First-principles data

[RPBE] GaAlSb2 [R3m] (remark: doubtful: it includes the strain energy of another functional's geometry): enthalpy of formation = -0.18 eV atom⁻¹
[r²SCAN] Sb2SeSI2 [Pmn21] (remark: doubtful: it includes the strain energy of another functional's geometry): enthalpy of formation = -0.42 eV atom⁻¹
[r²SCAN] Ni3Al4 [C2/m] (remark: doubtful: it includes the strain energy of another functional's geometry): enthalpy of formation = -0.38 eV atom⁻¹
[TPSS] PdSeS [P21/c] (remark: doubtful: it includes the strain energy of another functional's geometry): enthalpy of formation = -0.17 eV atom⁻¹
[r²SCAN+D4] BaThTe4 [C2/m] (remark: doubtful: it includes the strain energy of another functional's geometry): enthalpy of formation = -1.49 eV atom⁻¹
[GGA-PBEsol] MnP-type CrP: enthalpy of formation = -0.65 eV atom⁻¹; vs experimental value: formation enthalpy -124 kJ/mol (give or take 0.044, at 298 K, by chemical transport)
[GGA-PBE] TaTiO4 [Cmmm]: enthalpy of formation = -2.85 eV atom⁻¹
[LAK] Al6SbP2As3 [P31m] (remark: doubtful: it includes the strain energy of another functional's geometry): enthalpy of formation = -0.55 eV atom⁻¹
[GGA-PBEsol] Li2TiO3 [Immm]: enthalpy of formation = -2.72 eV atom⁻¹; vs experimental value: Li2TiO3 (C2/c): formation enthalpy -1670.7 kJ/mol (298.15 K)
[DFT-LDA] Pb4TeSe3 [R3m]: enthalpy of formation = -0.45 eV atom⁻¹
[GGA-PBE] Pb3Zr2TiO9 [Cm]: enthalpy of formation = -2.44 eV atom⁻¹
[r²SCAN] Hf3N4 [I-43d]: enthalpy of formation = -1.67 eV atom⁻¹
[TPSS] WMoS4, 2D sheet (remark: doubtful: it includes the strain energy of another functional's geometry): enthalpy of formation = -0.84 eV atom⁻¹
[revTPSS] Cs2TiCl6 [Fm-3m] (remark: doubtful: it includes the strain energy of another functional's geometry): enthalpy of formation = -1.90 eV atom⁻¹; vs experimental value: formation enthalpy -1797 kJ/mol
[GGA-PBEsol] HfSnO4 [I41/amd]: enthalpy of formation = -2.46 eV atom⁻¹
[LAK] CdZnAl4O8 [F-43m] (remark: doubtful: it includes the strain energy of another functional's geometry): enthalpy of formation = -2.83 eV atom⁻¹
[MACE-MPA-0 (machine-learned potential)] ZrMoIr2Si2 [Pmc21]: enthalpy of formation = -0.85 eV atom⁻¹
[PBE+D3(BJ)] Cs2SiSe3 [C2/m] (remark: doubtful: it includes the strain energy of another functional's geometry): enthalpy of formation = -1.01 eV atom⁻¹
[GGA-PBE] Ga2InPAs2 [I-4m2] (remark: doubtful: it includes the strain energy of another functional's geometry): enthalpy of formation = -0.29 eV atom⁻¹
[SevenNet-0 (machine-learned potential)] Li3Ga2AlS6 [C2/m]: enthalpy of formation = -0.99 eV atom⁻¹
[r²SCAN] CsGaS2-mC16 [C2/c] (remark: doubtful: it includes the strain energy of another functional's geometry): enthalpy of formation = -1.27 eV atom⁻¹
[GGA-PBE] Pd2BC2 [I4/mmm]: enthalpy of formation = 0.76 eV atom⁻¹
[DFT-LDA] In3AlO6 [Cm] (remark: doubtful: it includes the strain energy of another functional's geometry): enthalpy of formation = -2.07 eV atom⁻¹
[r²SCAN] HfZrO4 [P21/c] (remark: doubtful: it includes the strain energy of another functional's geometry): enthalpy of formation = -3.81 eV atom⁻¹